As₂In₄PSb (space group Pmm2) by MACE-MPA-0 (machine-learned potential) → K_0 51 GPa
N₂RuW (space group P3m1) by PET-OMat-S (machine-learned potential) → K_0 238 GPa
chalcopyrite CdP₂Sn (space group I4̄2d), cell parameters taken from CdSnAs₂ by DFT (PBEsol) → K_0 37 GPa
Mg3P (space group Pm-3m) by DFT (LDA) → K_0 56 GPa
AlN₃Y₂ (space group Immm) by CHGNet 0.3.0 (machine-learned potential) → K_0 182 GPa
AlAs₂Sc (space group P4/mmm) by SevenNet-l3i5 (machine-learned potential) → K_0 82 GPa
Rb2MgZnF6 (space group P4/mmm) by DFT (PBEsol) → K_0 76 GPa
MoP₂ (space group C2/m) by SevenNet-0 (machine-learned potential) → K_0 174 GPa [measured: MoP2 (Cmc21): bulk modulus = 238 GPa (equation-of-state fit to compression data)]
Cs2NaYCl6 (space group Fm-3m), on the lattice of Cs2NaLaCl6 by PET-MAD-S 1.6 (machine-learned potential) → K_0 14 GPa
BaBrI (space group F4̄3m), at a pressure of 4 GPa by DFT (PBEsol) → K_0 42 GPa
Co₃O₄Sr (space group Pm3̄m) by DFT (PBE) → K_0 139 GPa
AlGa₂InSb₄ (space group Cm) by PET-OMAD-S (machine-learned potential) → K_0 46 GPa
Fe₅N₆Sn (space group C2/m) by PET-OMat-S (machine-learned potential) → K_0 223 GPa
Mg₃SeTe₂ (space group P6₃mc) by SevenNet-l3i5 (machine-learned potential) → K_0 35 GPa
Al₂Co (space group Cmmm) by SevenNet-0 (machine-learned potential) (remark: doubtful: it relaxed to a cell whose proportions differ from the given one's by over 8%) → K_0 145 GPa
Co₂HgTi (space group Fm3̄m) by PET-OMat-S (machine-learned potential) → K_0 155 GPa
CuAu-type Ga₀.₅In₀.₅P by GFN1-xTB (tight binding) → K_0 72 GPa
Al₃CuNi (space group P3̄m1) by EAM (force field) → K_0 87 GPa
LiAgIn2Se4 (space group I-4) by PET-OMat-S (machine-learned potential) → K_0 36 GPa
rock-salt MgSe (space group Fm-3m) by vdW-DF-cx → K_0 65 GPa [measured: bulk modulus = 62.8 GPa (powder, energy-dispersive X-ray diffraction under pressure)]
zinc-blende Si₀.₅Ge₀.₅ (space group F4̄3m) by DFT (LDA) → K_0 86 GPa
ordered Hg₀.₅Zn₀.₅S (space group P6̄m2) by MACE-MPA-0 (machine-learned potential) → K_0 53 GPa
Br₆K₅Rb (space group C2/m) by DFT (PBEsol) → K_0 15 GPa
MgCu2-type Al₂Sr by PET-OMAD-S (machine-learned potential) → K_0 49 GPa
CuSe (space group Fm3̄m) by PET-OMAD-S (machine-learned potential) → K_0 109 GPa
YPtSb (space group F-43m) by DFT (LDA) → K_0 117 GPa
Ge₄PbSi₇ (space group Cm) by DFT (PBEsol) → K_0 76 GPa
BiSb₃Se₂Te₄ (space group R3m) by PET-OMat-S+D3(BJ) (machine-learned potential) → K_0 34 GPa
CSi (space group P6̄m2) by DFT (PBE) → K_0 192 GPa [measured: CSi (zinc blende (3C, beta), F-43m): bulk modulus = 225 GPa (quoted earlier experiment)]
I₃PSc₂ (space group P4/mmm) by MACE-MPA-0 (machine-learned potential) → K_0 40 GPa
N₇Ti₄Zr₃ (space group C2/m) by PET-OMAD-S (machine-learned potential) → K_0 248 GPa
AsCa₂Cl (space group P3m1) by DFT (PBEsol) → K_0 36 GPa